Calculations on ordered GaP0.2As0.6Sb0.2 (Imm2) with hybrid DFT (HSE06) yield a computed direct gap E_g,dir of 1.168 eV. With mBEEF, we obtain for ordered HfGe0.25Sn0.75 (P-43m) (remark: doubtful: the gap is so narrow that the bands may be crossed or inverted) a computed direct gap E_g,dir of 0.134 eV. Calculations on Ba2BiTaO6 (C2/m) (+1% biaxial strain in the (100) plane) with DFT (r2SCAN) yield a computed direct gap E_g,dir of 2.872 eV. Experiment gives Ba2BiTaO6 (R-3) a band gap of 3.2 eV (film, 40 nm, optical absorption). With r2SCAN+SOC, we obtain for ordered BaYAgSe0.5S2.5 (Cm) (with the lattice vectors of Ba2La2Ag2SeS5) a computed direct gap E_g,dir of 1.601 eV. Calculations on BeZnSnPbSb4 (I-4) with HISS (remark: doubtful) yield a computed direct gap E_g,dir of 0.474 eV. Calculations on BeZnCd4Te6 (Cm) with AM05 yield a computed direct gap E_g,dir of 1.081 eV. Calculations on ZrOsIrAl (F-43m) with sX-LDA yield a computed direct gap E_g,dir of 0.370 eV. With r2SCAN+D3(BJ), we obtain for LuBrI2 (P2_1/m) ((010) in-plane biaxial strain of +1.5%) a computed direct gap E_g,dir of 2.953 eV. Calculations on ZnAs (Pbca) (-0.8% uniaxial strain along [010]) with DFT (PBEsol) yield a computed direct gap E_g,dir of 0.679 eV. With B1WC, we obtain for Be4ZnSe5 (R3m) a computed direct gap E_g,dir of 3.919 eV. With WC, we obtain for B2PSb (R3m) (uniaxial [0001] strain of +0.5%) a computed direct gap E_g,dir of 0.987 eV. With DFT (r2SCAN), we obtain for K3Ag2AuF6 (C2/m) a computed direct gap E_g,dir of 2.974 eV. With hybrid DFT (HSE06), we obtain for YWN3 (Pmc2_1) a computed direct gap E_g,dir of 3.026 eV. Calculations on Ba3OSe2 (P-3m1) with hybrid DFT (HSE06) yield a computed direct gap E_g,dir of 2.985 eV. With hybrid DFT (HSE06), we obtain for ordered In0.5Ga0.5S0.75Se0.25 (Cm) a computed direct gap E_g,dir of 1.849 eV. With revM06, we obtain for HgSc2SeTe3 (P1) a computed direct gap E_g,dir of 3.725 eV. Calculations on elpasolite cesium silver antimony chloride with HSE06@PBE yield a computed direct gap E_g,dir of 3.309 eV. Calculations on ordered Sc0.25In0.5Al0.25N (R3m) ((0001) in-plane biaxial strain of +1%) with DFT (r2SCAN) yield a computed direct gap E_g,dir of 2.082 eV. Calculations on MgZn2PBr3 (Pm) (on the lattice of CdZn2PBr3) with hybrid DFT (HSE06) yield a computed direct gap E_g,dir of 2.826 eV. With hybrid DFT (HSE06), we obtain for ZrGe2C3 (Imm2) a computed direct gap E_g,dir of 1.580 eV. With DD-RSH-CAM, we obtain for CsCdCuSe2 (Cmme) (with the lattice vectors of CsMgCuSe2) a computed direct gap E_g,dir of 3.801 eV. With DD-RSH-CAM, we obtain for KRbLaYTe4 (P2/m) ((001) in-plane biaxial strain of +1.6%, no out-of-plane cell relaxation) a computed direct gap E_g,dir of 2.642 eV. Calculations on Fr2RbH3 (I4/mmm) ((100) in-plane biaxial strain of -3%, no out-of-plane cell relaxation) with hybrid DFT (HSE06) yield a computed direct gap E_g,dir of 2.994 eV. With hybrid DFT (HSE06), we obtain for ordered Ge0.2Si0.8C (I-4m2) a computed direct gap E_g,dir of 2.486 eV.